According to MACE-MPA-0 (machine-learned potential), Al<sub>5</sub>Ru in Pmmm, no. 47 has a formation energy of -0.25 eV per atom.
According to OFR2, AlBGa<sub>2</sub>Sb<sub>4</sub> in P3m1, no. 156 (-1% biaxial strain in the (0001) plane) has a density of states within about 0.2 eV of the Fermi level of 0.039 states/eV per atom, an energy relative to the unstrained cell of 2.286 meV/atom and a mean in-plane stress, positive in tension of -1.442 GPa.
According to DFT-HSE06, CdCl<sub>2</sub>H<sub>2</sub>O<sub>2</sub>Zn in P3m1, no. 156 has a formation energy of -1.19 eV per atom.
At the vdW-DF3-opt2 level, MnMo<sub>2</sub>W in F-43m, no. 216 shows a volume of 14.4 Å³ per atom.
According to DFT-HSE06, Al2AsSb in P-4m2 has an elastic constant C13 of 46.99 GPa, an elastic constant C33 of 100.2 GPa, an elastic constant C44 of 47.69 GPa, a Poisson's ratio (Hill average) of 0.255, a Vickers hardness (empirical estimate) of 5.722 GPa and a longitudinal speed of sound in a polycrystal of 5.366 km/s.
According to optPBE-vdW, MoNiRuW in Pmmm, no. 47 has a formation energy of -0.01 eV per atom.
At the DFT-HSE06 level, FeMnSi<sub>8</sub> in Cmmm, no. 65 shows a calculated band gap of 0.00 eV.
According to vdW-DF-cx, LaScSb in I4/mmm has a density of states within about 0.2 eV of the Fermi level of 1.456 states/eV per atom.
According to DFT (LDA), BeLiP in F-43m, no. 216 has a volume of 12.4 Å³ per atom. Experiment gives BeLiP (P4/nmm) a volume of 13.15 Å³/atom (diffraction).
According to DFT-PBEsol, MgCdSi2Sb2P2 in C2 has a formation energy of -0.09 eV per atom.
At the AM05 level, Hf<sub>2</sub>Si<sub>6</sub>Ta in C222, no. 21 shows a calculated band gap of 0.00 eV.
According to DFT-PBEsol, Hf2CCd in R3m has a density of states within about 0.2 eV of the Fermi level of 0.562 states/eV per atom, a mean Fermi velocity of 3.540 10⁵ m/s, a shear modulus (Hill average) of 39.28 GPa, a Young's modulus (Hill average) of 106.6 GPa, an elastic constant C11 of 240.2 GPa and an elastic constant C12 of 100.6 GPa.
At the DFT-r2SCAN level, Ta2V2CN in P3m1 shows a density of 11.13 g/cm³, a mean distance to the nearest neighbour of 2.077 Å, a lattice constant a of 3.006 Å, a lattice constant c of 9.337 Å and a mean distance from the V site to its 3 nearest neighbours of 2.034 Å.
At the PET-OMat-S (machine-learned potential) level, C<sub>4</sub>MoSi<sub>2</sub>Ti in P3m1, no. 156 (at 4 GPa) shows a lowest optical phonon at the zone centre (negative if imaginary) of 80.61 cm⁻¹.
At the MACE-MPA-0 (machine-learned potential) level, VW2S4 in C2/m shows an elastic Debye temperature of 387.9 K.
At the Stillinger-Weber (force field) level, Hg<sub>2</sub>SSe<sub>4</sub>Zn<sub>3</sub> in R3m, no. 160 shows a volume of 24.3 Å³ per atom.